Calculated properties

According to r2SCAN, Li2VNbO6 [No. 225] (remark: doubtful) has a hole effective mass (harmonic mean over directions) of 1.569 mₑ.
At the RPBE level, Ge2Sn3S5Se5 [No. 156] (remark: doubtful: the gap is so narrow that the bands may be inverted) shows a hole effective mass (harmonic mean over directions) of 0.686 mₑ.
According to r2SCAN, InAl2N3 [No. 36] (uniaxially strained by +1.5% along [001]) has a strain-induced change in total energy of 2.084 meV/atom and a longitudinal stress in uniaxial tension (+) or compression (−) of 3.812 GPa.
At the vdW-DF-cx level, aluminum fluoride (AlF3) [No. 221] shows an average volume per atom of 12.0 Å^3/atom. When AlF3 (R-3c) is measured, the volume is 10.90 Å³/atom (diffraction).
At the MACE-MPA-0 (machine-learned potential) level, ZrSi2C2Sn [No. 44] shows a frequency of the lowest Γ-point optical mode (negative values denote imaginary frequencies) of 58.21 cm^-1.
At the LAK level, SnGe3Se4 [No. 6] shows a theoretical lowest direct band-gap energy E_dir of 1.204 eV.
At the PET-OMat-S (machine-learned potential) level, PdRuSi [P-62m] shows a Hill shear modulus of 53.18 GPa, a VRH-averaged elastic modulus E of 146.6 GPa, an elastic stiffness coefficient c11 of 258.9 GPa, an elastic stiffness coefficient c12 of 196.9 GPa, an elastic stiffness coefficient c13 of 172.9 GPa and an elastic stiffness coefficient c33 of 220.8 GPa.
At the PET-OMat-S (machine-learned potential) level, CdZnSe2 [No. 160] shows a Hill shear modulus of 20.25 GPa, a VRH-averaged elastic modulus E of 53.31 GPa, an elastic stiffness coefficient c11 of 77.90 GPa, an elastic stiffness coefficient c12 of 33.52 GPa, an elastic stiffness coefficient c13 of 30.04 GPa and an elastic stiffness coefficient c33 of 92.34 GPa.